Calculated properties

* Mg₆ZnO₇ (magnesium zinc oxide) (space group Immm): PET-OMAD-S (machine-learned potential) VRH shear modulus G 117.4 GPa, polycrystalline Young's modulus (Hill) 286.1 GPa, Poisson's ratio (Voigt–Reuss–Hill average) 0.219, longitudinal sound speed in the polycrystalline material 8.956 km s⁻¹, polycrystalline transverse sound velocity 5.373 km s⁻¹, θD from elastic constants 837.6 K
* BaSr2Cd2O5 (space group C2/m): MACE-MPA-0+D3(BJ) (machine-learned potential) (remark: doubtful: the cell is unstable against strain in DFT) VRH shear modulus G 29.12 GPa, polycrystalline Young's modulus (Hill) 79.22 GPa, Poisson's ratio (Voigt–Reuss–Hill average) 0.360, longitudinal sound speed in the polycrystalline material 4.590 km s⁻¹, polycrystalline transverse sound velocity 2.147 km s⁻¹, θD from elastic constants 284.2 K
* ZnHgPb₂O₆ (zinc mercury lead oxide) (space group R3): MACE-MPA-0 (machine-learned potential) VRH shear modulus G 44.63 GPa, polycrystalline Young's modulus (Hill) 119.1 GPa, max. Γ phonon freq. (computed cell) 568.9 cm⁻¹, mixing energy relative to ZnPbO₃ and HgPbO₃ in the R3c structure 8.075 meV/atom, Poisson's ratio (Voigt–Reuss–Hill average) 0.335, longitudinal sound speed in the polycrystalline material 4.388 km s⁻¹
* Sr₄ZnCuO₆ (strontium zinc copper oxide) (space group C2/m): GGA-PBEsol VRH shear modulus G 54.62 GPa, polycrystalline Young's modulus (Hill) 139.4 GPa, largest local magnetic moment (spin contribution) 0.496 μ_B, Poisson's ratio (Voigt–Reuss–Hill average) 0.276, longitudinal sound speed in the polycrystalline material 5.654 km s⁻¹, polycrystalline transverse sound velocity 3.146 km s⁻¹
* intermetallic Nb₂V₃Cr (space group Cmmm): PET-OMat-S (machine-learned potential) VRH shear modulus G 15.28 GPa, polycrystalline Young's modulus (Hill) 44.54 GPa, max. Γ phonon freq. (computed cell) 270.9 cm⁻¹, mixing energy relative to V₅Cr and Nb₅Cr in the Cmmm structure 48.25 meV/atom, Poisson's ratio (Voigt–Reuss–Hill average) 0.457, longitudinal sound speed in the polycrystalline material 5.156 km s⁻¹
* ordered Ba₀.₅Ca₀.₅F₂ (space group I4₁/amd): GGA-PBEsol VRH shear modulus G 27.69 GPa, polycrystalline Young's modulus (Hill) 73.57 GPa, C11 122.8 GPa, C12 54.07 GPa, C13 44.75 GPa
* AsSeI (space group P21/m): rVV10 VRH shear modulus G 8.54 GPa, polycrystalline Young's modulus (Hill) 22.69 GPa, Poisson's ratio (Voigt–Reuss–Hill average) 0.329
* Mg₂GaAsN₄ (space group Pmn2₁): GGA-PBEsol VRH shear modulus G 75.90 GPa, polycrystalline Young's modulus (Hill) 194.7 GPa, max. Γ phonon freq. (computed cell) 770.9 cm⁻¹, Poisson's ratio (Voigt–Reuss–Hill average) 0.283, longitudinal sound speed in the polycrystalline material 7.562 km s⁻¹, polycrystalline transverse sound velocity 4.163 km s⁻¹
* intermetallic LaCu₂Al (space group R3̄m): PET-MAD-S 1.6 (machine-learned potential) VRH shear modulus G 34.74 GPa, polycrystalline Young's modulus (Hill) 92.05 GPa, C11 146.2 GPa, C12 58.20 GPa, C13 62.07 GPa, C33 130.7 GPa
* Hg₄STeSe₂ (space group Cm): GGA-PBEsol VRH shear modulus G 13.32 GPa, polycrystalline Young's modulus (Hill) 36.52 GPa, max. Γ phonon freq. (computed cell) 241.8 cm⁻¹, mixing energy relative to Hg₄SSe₃ and Hg₄STe₃ in the Cm structure 7.467 meV/atom, Poisson's ratio (Voigt–Reuss–Hill average) 0.371, longitudinal sound speed in the polycrystalline material 2.857 km s⁻¹
* intermetallic BaMgAu₂Zn (space group I4̄m2): MACE-MPA-0 (machine-learned potential) VRH shear modulus G 17.82 GPa, polycrystalline Young's modulus (Hill) 47.31 GPa, C11 65.19 GPa, C12 34.90 GPa, C13 38.50 GPa, C33 56.78 GPa
* ZrPtSi (space group Pnma): GGA-PBEsol VRH shear modulus G 110.5 GPa, polycrystalline Young's modulus (Hill) 280.0 GPa, Poisson's ratio (Voigt–Reuss–Hill average) 0.267, longitudinal sound speed in the polycrystalline material 5.664 km s⁻¹, polycrystalline transverse sound velocity 3.195 km s⁻¹, θD from elastic constants 419.3 K
* Fr₂K₃I₂Br₃ (space group C2/m): PET-MAD-S 1.6 (machine-learned potential) VRH shear modulus G 4.33 GPa, polycrystalline Young's modulus (Hill) 11.23 GPa, Poisson's ratio (Voigt–Reuss–Hill average) 0.298, longitudinal sound speed in the polycrystalline material 2.009 km s⁻¹, polycrystalline transverse sound velocity 1.078 km s⁻¹, θD from elastic constants 99.21 K
* GeSn3O8 (space group C2/m): GGA-PBEsol VRH shear modulus G 95.48 GPa, polycrystalline Young's modulus (Hill) 246.4 GPa, Poisson's ratio (Voigt–Reuss–Hill average) 0.290, longitudinal sound speed in the polycrystalline material 6.940 km s⁻¹, polycrystalline transverse sound velocity 3.771 km s⁻¹
* FeCo5Ge2 (space group I4/mmm): MACE-MPA-0 (machine-learned potential) VRH shear modulus G 59.93 GPa, polycrystalline Young's modulus (Hill) 163.1 GPa, max. Γ phonon freq. (computed cell) 262.3 cm⁻¹, Poisson's ratio (Voigt–Reuss–Hill average) 0.360, longitudinal sound speed in the polycrystalline material 5.543 km s⁻¹, polycrystalline transverse sound velocity 2.590 km s⁻¹
* CsTlHfF6 (space group P312): PET-MAD-S 1.6 (machine-learned potential) VRH shear modulus G 5.71 GPa, polycrystalline Young's modulus (Hill) 15.26 GPa, C11 38.36 GPa, C12 28.90 GPa, C13 11.84 GPa, C33 10.04 GPa
* LaPdGeP (space group P4/nmm): MACE-MPA-0 (machine-learned potential) VRH shear modulus G 37.06 GPa, polycrystalline Young's modulus (Hill) 96.37 GPa, C11 118.8 GPa, C12 61.15 GPa, C13 56.01 GPa, C33 139.8 GPa
* ordered Sn₃.₅Ge₁.₅Pb (space group P3m1): PET-MAD-S 1.6 (machine-learned potential) VRH shear modulus G 19.80 GPa, polycrystalline Young's modulus (Hill) 51.52 GPa, C11 73.07 GPa, C12 29.80 GPa, C13 26.28 GPa, C33 77.23 GPa
* Mg2AlBiO6 (space group R3): GGA-PBEsol VRH shear modulus G 91.42 GPa, polycrystalline Young's modulus (Hill) 230.8 GPa, C11 295.7 GPa, C12 110.5 GPa, C13 94.21 GPa
* intermetallic CaHfIrAl (space group F4̄3m): GGA-PBEsol VRH shear modulus G 58.35 GPa, polycrystalline Young's modulus (Hill) 152.7 GPa, C11 200.0 GPa, C12 99.73 GPa, C44 64.57 GPa
* AuInTe₂ (gold indium telluride) (space group P4̄m2): GGA-PBEsol VRH shear modulus G 15.05 GPa, polycrystalline Young's modulus (Hill) 41.07 GPa, C11 75.52 GPa, C12 32.20 GPa, C13 44.47 GPa, C33 60.76 GPa
* Cs4HCl2Br (space group P2/m): PET-OMAD-S+D3(BJ) (machine-learned potential) VRH shear modulus G 6.84 GPa, polycrystalline Young's modulus (Hill) 17.78 GPa, Poisson's ratio (Voigt–Reuss–Hill average) 0.299, longitudinal sound speed in the polycrystalline material 2.541 km s⁻¹, polycrystalline transverse sound velocity 1.361 km s⁻¹, θD from elastic constants 134.1 K
* RbKAs₂F₈ (space group C2): GGA-PBEsol VRH shear modulus G 5.70 GPa, polycrystalline Young's modulus (Hill) 15.26 GPa, max. Γ phonon freq. (computed cell) 626.5 cm⁻¹, mixing energy relative to KAsF₄ and RbAsF₄ in the C2 structure 0.220 meV/atom, Poisson's ratio (Voigt–Reuss–Hill average) 0.339, longitudinal sound speed in the polycrystalline material 2.680 km s⁻¹
* Ti₃Al (trititanium aluminide) (space group P6₃/mmc): GGA-PBEsol VRH shear modulus G 59.85 GPa, polycrystalline Young's modulus (Hill) 154.3 GPa, C11 196.4 GPa, C12 92.61 GPa, C13 69.09 GPa, C33 242.2 GPa [measured: shear modulus = 59 GPa, Young's modulus = 145 GPa (α2), C11 = 176.2 GPa, C12 = 89 GPa (single crystal, rectangular parallelepiped resonance), C13 = 61.2 GPa, C33 = 225.1 GPa (single crystal, rectangular parallelepiped resonance)]
* YCoH₆ (yttrium cobalt hydride) (space group R3̄m): SevenNet-l3i5 (machine-learned potential) VRH shear modulus G 29.62 GPa, polycrystalline Young's modulus (Hill) 80.33 GPa, C11 150.4 GPa, C12 74.55 GPa, C13 64.01 GPa, C33 133.0 GPa
* intermetallic Ba₂CuAl₂ (space group R3̄m): MACE-MPA-0 (machine-learned potential) VRH shear modulus G 6.72 GPa, polycrystalline Young's modulus (Hill) 17.14 GPa, C11 59.85 GPa, C12 18.66 GPa, C13 -0.70 GPa, C33 9.38 GPa
* Sr₂AuP (strontium gold phosphide) (space group Fm3̄m): PET-OMAD-S (machine-learned potential) VRH shear modulus G 29.17 GPa, polycrystalline Young's modulus (Hill) 73.12 GPa, C11 106.9 GPa, C12 20.60 GPa, C44 22.35 GPa, Poisson's ratio (Voigt–Reuss–Hill average) 0.253
* CuInSe₂ (copper indium diselenide) (space group P4̄m2): r2SCAN meta-GGA VRH shear modulus G 22.77 GPa, polycrystalline Young's modulus (Hill) 60.77 GPa, total-energy difference E − E_I4̄2d 2.33 meV/atom, Poisson's ratio (Voigt–Reuss–Hill average) 0.335, longitudinal sound speed in the polycrystalline material 4.017 km s⁻¹, polycrystalline transverse sound velocity 2.003 km s⁻¹ [measured: CuInSe2 (I-42d): shear modulus = 21.81 GPa (polycrystal, 295 K, from pulse-echo speeds of sound), Poisson's ratio = 0.35 (polycrystal, 295 K, from pulse-echo speeds of sound), longitudinal speed of sound = 4.143 km/s (polycrystal, 295 K, ultrasonic pulse-echo); CuInSe2 (chalcopyrite, I-42d): Young's modulus = 68.8 GPa (ultrasound); CuInSe2 (diamond-like, I-42d): transverse speed of sound = 2.1 km/s (literature experiment)]
* CsKAsF₆ (space group P3m1): SevenNet-0 (machine-learned potential) VRH shear modulus G 7.08 GPa, polycrystalline Young's modulus (Hill) 18.20 GPa, C11 35.25 GPa, C12 12.94 GPa, C13 7.68 GPa, C33 14.51 GPa
* Li₂InAlSe₄ (lithium indium aluminum selenide) (space group I4̄): PET-MAD-S 1.6 (machine-learned potential) VRH shear modulus G 17.63 GPa, polycrystalline Young's modulus (Hill) 45.43 GPa, C11 49.76 GPa, C12 24.13 GPa, C13 30.81 GPa, C33 53.03 GPa
* HfRuAl2 (space group F-43m): GGA-PBEsol VRH shear modulus G 32.52 GPa, polycrystalline Young's modulus (Hill) 91.48 GPa, C11 165.2 GPa, C12 161.6 GPa, C44 99.87 GPa, Poisson's ratio (Voigt–Reuss–Hill average) 0.406
* Sc6Co3InGa2 (space group Cmmm): PET-OMat-S (machine-learned potential) VRH shear modulus G 52.85 GPa, polycrystalline Young's modulus (Hill) 133.4 GPa, max. Γ phonon freq. (computed cell) 269.8 cm⁻¹, mixing energy relative to Sc₂CoIn and Sc₂CoGa in the P4/mmm structure 10.47 meV/atom, Poisson's ratio (Voigt–Reuss–Hill average) 0.262, longitudinal sound speed in the polycrystalline material 5.478 km s⁻¹